Calculated properties

ordered W0.5Mo0.5SSe [Pm, #6] by GFN1-xTB (tight binding) -> VRH shear modulus G 32.05 GPa, Young's modulus (Voigt–Reuss–Hill average) 80.28 GPa
TiGeO4 [Cmmm] by rigid-ion Morse (force field) -> VRH shear modulus G 146.4 GPa, Young's modulus (Voigt–Reuss–Hill average) 368.2 GPa
ordered Hg0.5Zn0.5Se [P3m1, #156] by SevenNet-l3i5 (machine-learned potential) -> VRH shear modulus G 15.80 GPa, Young's modulus (Voigt–Reuss–Hill average) 42.64 GPa, elastic modulus C11 65.83 GPa, elastic modulus C12 38.20 GPa, elastic modulus C13 32.33 GPa, elastic modulus C33 89.66 GPa
zinc blende CdS by LDA -> VRH shear modulus G 18.29 GPa, Young's modulus (Voigt–Reuss–Hill average) 50.12 GPa, elastic modulus C11 77.85 GPa, elastic modulus C12 57.46 GPa, elastic modulus C44 27.04 GPa [observed: CdS (P63mc): Young's modulus 42 GPa; CdS (hexagonal, P63mc): shear modulus 15 GPa (polycrystal, 293 K)]
Ni3Co4Mn [P-4m2, #115] by SevenNet-l3i5 (machine-learned potential) -> VRH shear modulus G 93.98 GPa, Young's modulus (Voigt–Reuss–Hill average) 238.2 GPa, elastic modulus C11 228.2 GPa, elastic modulus C12 132.6 GPa, elastic modulus C13 141.9 GPa, elastic modulus C33 249.2 GPa
AlGaYN3 [Cc, #9] by PBEsol -> VRH shear modulus G 66.31 GPa, Young's modulus (Voigt–Reuss–Hill average) 175.5 GPa
Al5GaAs2P4 [Cm, #8] by PET-OMat-S (machine-learned potential) -> VRH shear modulus G 28.13 GPa, Young's modulus (Voigt–Reuss–Hill average) 76.50 GPa, Γ-point frequency of the computational cell's topmost phonon branch 357.3 cm-1, mixing energy relative to GaAl5As6 and GaAl5P6 in the C2/m structure 6.183 meV per atom
zinc-blende CuCl [F-43m] by r2SCAN -> VRH shear modulus G 9.23 GPa, Young's modulus (Voigt–Reuss–Hill average) 26.26 GPa, elastic modulus C11 64.02 GPa, elastic modulus C12 53.35 GPa, elastic modulus C44 13.31 GPa, Poisson's ratio (Hill) 0.423 [observed: shear modulus 8.78 GPa (zincblende, Hill average from single-crystal stiffnesses, ultrasonic pulse), Young's modulus 24.8 GPa, C11 45.4 GPa (sphalerite), C12 36.3 GPa (single crystal, 300 K), C44 13.6 GPa (nantokite), Poisson's ratio 0.396 (zincblende, Hill average from single-crystal stiffnesses, ultrasonic pulse)]
HfZrGeTiO8 [I-4, #82] by MACE-MPA-0+D3(BJ) (machine-learned potential) -> VRH shear modulus G 83.40 GPa, Young's modulus (Voigt–Reuss–Hill average) 222.7 GPa, elastic modulus C11 407.3 GPa, elastic modulus C12 127.6 GPa, elastic modulus C13 138.2 GPa, elastic modulus C33 403.1 GPa
Ga2AlIn3P3As3 [P31m, #157] by PET-OMat-S (machine-learned potential) -> VRH shear modulus G 31.85 GPa, Young's modulus (Voigt–Reuss–Hill average) 80.94 GPa, Γ-point frequency of the computational cell's topmost phonon branch 345.2 cm-1, mixing energy relative to InGaPAs and InAlPAs in the P3m1 structure 0.598 meV per atom, Poisson's ratio (Hill) 0.270, Vickers hardness (empirical model) 4.810 GPa
ordered Hf0.5Ti0.5N [C2/m, #12] by PET-OMAD-S (machine-learned potential) -> VRH shear modulus G 150.3 GPa, Young's modulus (Voigt–Reuss–Hill average) 379.1 GPa, Poisson's ratio (Hill) 0.261, longitudinal sound speed in the polycrystalline material 6.770 km/s, isotropic aggregate V_S 3.851 km/s, Debye characteristic temperature from elastic data 583.6 K
In4Sb2AsP [P-42m] by PET-OMat-S+D3(BJ) (machine-learned potential) -> VRH shear modulus G 22.19 GPa, Young's modulus (Voigt–Reuss–Hill average) 57.90 GPa, Γ-point frequency of the computational cell's topmost phonon branch 277.8 cm-1, mixing energy relative to In4As3P and In4Sb3P in the P-43m structure 10.47 meV per atom, Poisson's ratio (Hill) 0.305, Vickers hardness (empirical model) 3.351 GPa
In6Se5S [Cm, #8] by SevenNet-l3i5+D3(BJ) (machine-learned potential) -> VRH shear modulus G 12.58 GPa, Young's modulus (Voigt–Reuss–Hill average) 31.60 GPa, Poisson's ratio (Hill) 0.256
Hf2N2ClBr [R3m] by MACE-MPA-0+D3(BJ) (machine-learned potential) -> VRH shear modulus G 24.68 GPa, Young's modulus (Voigt–Reuss–Hill average) 64.15 GPa, elastic modulus C11 172.0 GPa, elastic modulus C12 91.33 GPa, elastic modulus C13 16.93 GPa, elastic modulus C33 39.99 GPa
Co2IrTa [P4/mmm, #123] by PET-OMat-S (machine-learned potential) -> VRH shear modulus G 154.9 GPa, Young's modulus (Voigt–Reuss–Hill average) 387.1 GPa, elastic modulus C11 417.5 GPa, elastic modulus C12 224.0 GPa, elastic modulus C13 163.2 GPa, elastic modulus C33 390.9 GPa
Ti2GeO6 [C2] by rigid-ion Morse (force field) (remark: doubtful) -> VRH shear modulus G 18.61 GPa, Young's modulus (Voigt–Reuss–Hill average) 52.41 GPa, Γ-point frequency of the computational cell's topmost phonon branch 1006 cm-1, mixing energy relative to GeO2 and TiO2 in the P3221 structure 1.008 meV per atom, Poisson's ratio (Hill) 0.408, longitudinal sound speed in the polycrystalline material 6.728 km/s
Te5Se3 [I4/mmm, #139] by PET-OMAD-S (machine-learned potential) -> VRH shear modulus G 14.59 GPa, Young's modulus (Voigt–Reuss–Hill average) 40.62 GPa, Γ-point frequency of the computational cell's topmost phonon branch 151.8 cm-1, Poisson's ratio (Hill) 0.392, longitudinal sound speed in the polycrystalline material 3.525 km/s, isotropic aggregate V_S 1.483 km/s
In3P2As [Imm2] by PBEsol -> VRH shear modulus G 30.34 GPa, Young's modulus (Voigt–Reuss–Hill average) 78.42 GPa, Poisson's ratio (Hill) 0.292, Vickers hardness (empirical model) 4.581 GPa, longitudinal sound speed in the polycrystalline material 4.517 km/s
Hg3SSeBr2 [C2] by MACE-MPA-0 (machine-learned potential) -> VRH shear modulus G 7.20 GPa, Young's modulus (Voigt–Reuss–Hill average) 19.71 GPa
Y3ScPt4Bi4 [P-43m] by PET-OMat-S (machine-learned potential) -> VRH shear modulus G 41.84 GPa, Young's modulus (Voigt–Reuss–Hill average) 108.7 GPa, Γ-point frequency of the computational cell's topmost phonon branch 197.6 cm-1, mixing energy relative to YPtBi and ScPtBi in the F-43m structure 4.572 meV per atom, Poisson's ratio (Hill) 0.299, longitudinal sound speed in the polycrystalline material 3.701 km/s
Cu3Ag2Cl4Br [R3m, #160] by PET-OMat-S (machine-learned potential) -> VRH shear modulus G 8.63 GPa, Young's modulus (Voigt–Reuss–Hill average) 24.12 GPa, elastic modulus C11 48.63 GPa, elastic modulus C12 30.29 GPa, elastic modulus C13 33.11 GPa, elastic modulus C33 73.34 GPa
ordered Al0.25In0.5Ga0.25N [P-42m, #111] by r2SCAN+D3(BJ) -> VRH shear modulus G 81.01 GPa, Young's modulus (Voigt–Reuss–Hill average) 210.1 GPa, mixing energy relative to AlIn3N4 and AlGa3N4 in the P-43m structure 31.52 meV per atom, Poisson's ratio (Hill) 0.297, Vickers hardness (empirical model) 12.23 GPa, longitudinal sound speed in the polycrystalline material 6.772 km/s
VNbTi2O8 [C222, #21] by PET-OMat-S (machine-learned potential) -> VRH shear modulus G 42.80 GPa, Young's modulus (Voigt–Reuss–Hill average) 118.5 GPa, Γ-point frequency of the computational cell's topmost phonon branch 779.9 cm-1, mixing energy relative to TiVO4 and TiNbO4 in the I-4m2 structure -97.07 meV per atom, Poisson's ratio (Hill) 0.384, longitudinal sound speed in the polycrystalline material 7.427 km/s
Ni2PtPd3Co2 [Amm2, #38] by EAM (force field) -> VRH shear modulus G 58.68 GPa, Young's modulus (Voigt–Reuss–Hill average) 159.3 GPa, Γ-point frequency of the computational cell's topmost phonon branch 258.4 cm-1, mixing energy relative to CoPt2Ni and CoPd2Ni in the Cmmm structure 6.253 meV per atom, Poisson's ratio (Hill) 0.357, longitudinal sound speed in the polycrystalline material 4.694 km/s
ZnMn3F8 [P2/m, #10] by SevenNet-0 (machine-learned potential) -> VRH shear modulus G 26.70 GPa, Young's modulus (Voigt–Reuss–Hill average) 72.28 GPa, Γ-point frequency of the computational cell's topmost phonon branch 444.0 cm-1, Poisson's ratio (Hill) 0.353, longitudinal sound speed in the polycrystalline material 5.465 km/s, isotropic aggregate V_S 2.602 km/s
GaIn5Sb5As [Cm, #8] by SevenNet-l3i5+D3(BJ) (machine-learned potential) -> VRH shear modulus G 13.37 GPa, Young's modulus (Voigt–Reuss–Hill average) 36.34 GPa, Γ-point frequency of the computational cell's topmost phonon branch 205.8 cm-1, mixing energy relative to In5GaAs6 and In5GaSb6 in the Cm structure 7.906 meV per atom, Poisson's ratio (Hill) 0.359, Vickers hardness (empirical model) 2.018 GPa
Mo6C5 [C2/m, #12] by SevenNet-l3i5 (machine-learned potential) -> VRH shear modulus G 69.59 GPa, Young's modulus (Voigt–Reuss–Hill average) 191.1 GPa, Poisson's ratio (Hill) 0.373, longitudinal sound speed in the polycrystalline material 6.353 km/s, isotropic aggregate V_S 2.860 km/s, Debye characteristic temperature from elastic data 428.2 K
MgZrTiO5 [Amm2] by PBEsol -> VRH shear modulus G 64.63 GPa, Young's modulus (Voigt–Reuss–Hill average) 170.7 GPa, Poisson's ratio (Hill) 0.321
Ga5InAsP2Sb3 [Cm, #8] by SevenNet-l3i5 (machine-learned potential) -> VRH shear modulus G 26.19 GPa, Young's modulus (Voigt–Reuss–Hill average) 66.74 GPa, Γ-point frequency of the computational cell's topmost phonon branch 331.1 cm-1, mixing energy relative to InGa5As3Sb3 and InGa5P3Sb3 in the Cm structure -3.034 meV per atom
ordered Al0.5In2.5GaN3As [Imm2, #44] by PET-OMat-S (machine-learned potential) -> VRH shear modulus G 46.15 GPa, Young's modulus (Voigt–Reuss–Hill average) 119.8 GPa, Γ-point frequency of the computational cell's topmost phonon branch 532.9 cm-1, mixing energy relative to In3GaN3As and Al3GaN3As in the Amm2 structure 40.22 meV per atom, Poisson's ratio (Hill) 0.298, Vickers hardness (empirical model) 6.969 GPa
GaAlSc4N6 [Cm, #8] by PET-OMAD-S (machine-learned potential) -> VRH shear modulus G 133.7 GPa, Young's modulus (Voigt–Reuss–Hill average) 331.4 GPa, Γ-point frequency of the computational cell's topmost phonon branch 697.9 cm-1, mixing energy relative to Sc5GaN6 and Al5GaN6 in the C2/m structure 38.01 meV per atom, Poisson's ratio (Hill) 0.239, longitudinal sound speed in the polycrystalline material 9.022 km/s
Ni2SSe [P-6m2] by PET-OMat-S (machine-learned potential) -> VRH shear modulus G 16.32 GPa, Young's modulus (Voigt–Reuss–Hill average) 46.81 GPa, elastic modulus C11 153.9 GPa, elastic modulus C12 107.5 GPa, elastic modulus C13 95.47 GPa, elastic modulus C33 160.9 GPa